Simulation summary

monoclinic BiSb3SeTe5 (#8), -4.5% (100) biaxial strain / PBE+D3(BJ) / longest Bi bond length in the first coordination shell: 3.115 Å / strain perpendicular to the (100) plane: 4.853 %
cubic GdPt4In (#216), +1.5% (001) biaxial strain / PBEsol+U / N(E) within ~0.2 eV of E_F: 0.550 states/eV per atom / spin polarization P close to the Fermi level: 6.51 % / highest spin magnetic moment among all atomic sites: 6.893 μB
BaCuZrO4 (I4mm), at 2 GPa / PBEsol / cell length a: 3.783 Å / unit-cell edge length c: 12.83 Å / crystal density: 6.440 g/cm³ / ⟨d_NN⟩: 2.081 Å / d_min(O–first shell): 1.892 Å / longest O bond length in the first coordination shell: 2.109 Å
monoclinic W2MoGeSi5 (#8), +1.5% axial strain in the [001] direction / optB88-vdW / N(E) within ~0.2 eV of E_F: 0.124 states/eV per atom / strain energy: 3.233 meV/atom / uniaxial stress (tension positive): 4.855 GPa
rhombohedral NiAl3 (#166), -1.5% (0001) biaxial strain / LDA (remark: doubtful) / strain energy: 3.499 meV/atom
MnFeNi6 (P4/mmm), -1.5% biaxial strain in the (110) plane / PET-OMat-S (machine-learned potential) / strain energy: 5.797 meV/atom / average in-plane stress (σ_xx + σ_yy)/2 (tensile > 0): -5.586 GPa
Cu2GaAlS4 (I-4), +2.25% biaxial strain in the (001) plane / PBE+D3(BJ) / calculated bandgap energy: 0.93 eV
GeSnO4 (P21) / r2SCAN (remark: doubtful: it includes the strain energy of another functional's geometry) / enthalpy of formation: -1.58 eV per atom
hexagonal Ca5As3H (#193), +2% (0001) biaxial strain, out-of-plane dimension fixed / MACE-MPA-0+D3(BJ) (machine-learned potential) / strain energy: 8.784 meV/atom / average in-plane stress (σ_xx + σ_yy)/2 (tensile > 0): 3.009 GPa
β-SnTe, -1% (001) biaxial strain / MACE-MPA-0 (machine-learned potential) / strain energy: 2.184 meV/atom / average in-plane stress (σ_xx + σ_yy)/2 (tensile > 0): -1.095 GPa
trigonal MnZnSe2 (#156) / PBE0 / highest spin magnetic moment among all atomic sites: 4.492 μB
tetradymite-type Sb2SeTe2 (#166), shear strain of +0.75% between the [11-20] and [0001] directions / PBEsol+D3(BJ) / calculated bandgap energy: 0.00 eV; vs expt.: unstrained Sb2SeTe2 (R-3m): band gap 0.34 eV (296 K, optical transmission)
rhombohedral HfZrCN (#160) / PBE / volume per atom: 12.4 Å3/atom
tetragonal Pb2TiZrO6 (#123) / HSE06 / calculated lowest direct bandgap: 3.341 eV
cubic AuSn3 (#225) / PBE+D3(BJ) / volume per atom: 23.9 Å3/atom
monoclinic IrCo3Si4 (#6) / PBEsol / enthalpy of formation: -0.65 eV per atom